Calculated properties

GdZnGaGe2 (space group P3m1) by r2SCAN (remark: the magnetic order is undecided) -> max. atomic moment 7.03 μ_B, net magnetization 0.79 T, unsigned degree of spin polarisation at EF 54 %, E(lowest non-FM order) − E(FM) 1 meV per magnetic atom
intermetallic ZrNi4Sn (space group No. 216) by r2SCAN -> max. atomic moment 0.21 μ_B, net magnetization 0.09 T, unsigned degree of spin polarisation at EF 24 %, E(lowest non-FM order) − E(FM) 5 meV per magnetic atom
Cu4MnSe4 (copper manganese selenide) (space group No. 215) by r2SCAN -> max. atomic moment 3.97 μ_B, net magnetization 0.00 T, unsigned degree of spin polarisation at EF 0.00 %, E(lowest non-FM order) − E(FM) -9 meV per magnetic atom
CaMoO3 (space group Pnma) by HSE06 -> max. atomic moment 0.98 μ_B, net magnetization 0.00 T, E(lowest non-FM order) − E(FM) -106 meV per magnetic atom
NiB2O4 (space group C2/c) by r2SCAN -> max. atomic moment 1.67 μ_B, net magnetization 0.00 T, E(lowest non-FM order) − E(FM) -11 meV per magnetic atom
V4SiSb2 (space group No. 140) by r2SCAN -> max. atomic moment 1.49 μ_B, net magnetization 0.00 T, unsigned degree of spin polarisation at EF 0.00 %, E(lowest non-FM order) − E(FM) -89 meV per magnetic atom
intermetallic Fe3Al4 (space group No. 139) by r2SCAN (remark: the magnetic order is undecided) -> max. atomic moment 2.42 μ_B, net magnetization 0.55 T, unsigned degree of spin polarisation at EF 14 %, E(lowest non-FM order) − E(FM) 2 meV per magnetic atom
AlB2-type MnB2 (space group P6/mmm) by r2SCAN -> max. atomic moment 2.90 μ_B, net magnetization 0.00 T, unsigned degree of spin polarisation at EF 0.00 %, E(lowest non-FM order) − E(FM) -212 meV per magnetic atom [experimental value: ordered moment = 2.6 μB (for Mn, 77 K), saturation moment per atom = 0.0633 μB (AlB2 type)]
BiMn2O2(AsO4) (space group No. 62) by r²SCAN+U -> max. atomic moment 4.17 μ_B, net magnetization 0.00 T, E(lowest non-FM order) − E(FM) -12 meV per magnetic atom
ZrRhSb (zirconium rhodium antimonide) (space group No. 194) by r²SCANh -> max. atomic moment 0.09 μ_B, net magnetization 0.03 T
β-K2AgF4 by r2SCAN (remark: the magnetic order is undecided) -> max. atomic moment 0.57 μ_B, net magnetization 0.09 T
CrMoSe4 (chromium molybdenum selenide) (space group No. 187) by r²SCAN+rVV10 -> max. atomic moment 2.18 μ_B, net magnetization 0.00 T, unsigned degree of spin polarisation at EF 0.00 %, E(lowest non-FM order) − E(FM) -139 meV per magnetic atom
intermetallic UMg3Ni8 (space group No. 160) by r2SCAN (remark: the magnetic order is undecided) -> max. atomic moment 1.64 μ_B, net magnetization 0.03 T, unsigned degree of spin polarisation at EF 41 %
Tc2MnSi (technetium manganese silicide) (space group No. 225) by r2SCAN -> max. atomic moment 2.59 μ_B, net magnetization 0.00 T, unsigned degree of spin polarisation at EF 0.00 %, E(lowest non-FM order) − E(FM) -60 meV per magnetic atom
V3O5 (space group P-1) by r²SCAN+U -> max. atomic moment 1.53 μ_B, net magnetization 0.71 T [experimental value: V3O5 (P2/c): ordered moment = 0.67 μB (for V, 1.5 K, neutron powder diffraction)]
intermetallic MnSn4 (space group No. 139) by r²SCAN+rVV10 -> max. atomic moment 3.71 μ_B, unsigned degree of spin polarisation at EF 16 %, E(lowest non-FM order) − E(FM) 35 meV per magnetic atom